Simulation summary

At the SevenNet-0 (machine-learned potential) level, elemental gallium in Cmce (remark: doubtful: it relaxed to a cell whose proportions differ from the given one's by over 8%) shows a volume per atom of 20.3 Å³/atom. Measurements on it find a volume of 19.47 Å³/atom (diffraction).